DFT results

ruthenium cobalt nickel silicide (Ru2CoNiSi8) in P2/m
functional: GGA-PBE
volume per atom: 14.1 Å3/atom

Mg5Zn2O7 in R-3m, +3% uniaxial strain along [11-20]
functional: GGA-PBEsol
volume per atom: 9.6 Å3/atom

Rb2GeSe3 in C2/m
functional: GGA-PBEsol
volume per atom: 33.9 Å3/atom
experiment: volume = 33.99 Å³/atom (diffraction)

indium gallium aluminum oxide (In2GaAlO6) in P-6m2, +1% uniaxial deformation along [0001]
functional: MACE-MPA-0 (machine-learned potential)
volume per atom: 11.7 Å3/atom

chalcopyrite CuInTe2, biaxially strained by +2.25% in the (110) plane
functional: PBE+D4
volume per atom: 31.3 Å3/atom
experiment: unstrained CuInTe2 (I-42d): volume = 29.33 Å³/atom (diffraction)

rock-salt CsCl, under an applied pressure of 1 GPa
functional: PET-MAD-S 1.6+D3(BJ) (machine-learned potential)
volume per atom: 39.4 Å3/atom
experiment: CsCl (Fm-3m) at ambient pressure: volume = 43.24 Å³/atom (diffraction)

cubic perovskite CsCdF3
functional: GGA-PBEsol
volume per atom: 17.7 Å3/atom

Ga3AlAs2Bi2 in Pm, biaxially strained by -1% in the (001) plane
functional: GGA-PBE
volume per atom: 28.0 Å3/atom